Simulation summary

SrIrO6I (P312) | DFT-PBEsol | electron effective mass 1.31 m_e
tetragonal Zn6CuMn (P4/mmm), +1% biaxial strain parallel to (001) | DFT-r2SCAN | lowest optical phonon at the zone centre (negative if imaginary) 80.52 cm⁻¹
tetragonal Cd4CsP3 (P4/mmm) | DD-r2SCANH | theoretical band gap 1.2 eV
cubic AlCoIrTi (F-43m) | DFT-PBEsol | lowest optical phonon at the zone centre (negative if imaginary) 187.5 cm⁻¹
hexagonal Al6CuGe2 (P-62m) | HISS | density of states within about 0.2 eV of the Fermi level 0.326 states/eV per atom
monoclinic Pt3Co (C2/m), +3.6% biaxial (001) strain at constant perpendicular cell length | DFT-r2SCAN | magnetic moment 0.8 μB/atom [observed: unstrained Co0.25Pt0.75 (Pm-3m): saturation moment per atom 0.7 μB]
cubic Na3Sb (Fm-3m), +2.25% biaxial strain parallel to (001) | N12-SX | theoretical smallest direct gap 0.830 eV [observed: unstrained Na3Sb (α, P63/mmc): band gap 1.1 eV]
triclinic AlGaMgSeS2Te (P1), +0.8% biaxial strain parallel to (001) | DFT-PBEsol | lowest optical phonon at the zone centre (negative if imaginary) 70.54 cm⁻¹ | mean electronic relative permittivity 6.237 | long-wavelength refractive index (mean over directions) 2.497